Computed values

[r²SCAN] tetragonal Mo1 O4 Sr1 (space group I41/amd): volume = 16.8 A^3/atom; vs lab value: Mo1 O4 Sr1 (I41/a): volume 14.71 Å³/atom (diffraction)
[LDA] Ge2O3 (space group R-3), sheet, 2 layers: valence band maximum below the vacuum level = 5.91 eV
[r2SCAN+D3(BJ)] MgAlB4 (space group P6/mmm), Ag substituting for Mg, 1 in 4 (remark: doubtful: it includes the strain energy of another functional's geometry): substitution energy = 2.33 eV
[r²SCAN] orthorhombic H4 Li3 Rh1 (space group Cmcm), substitutional platinum impurity at the rhodium site, 1 in 8: substitution energy = -0.19 eV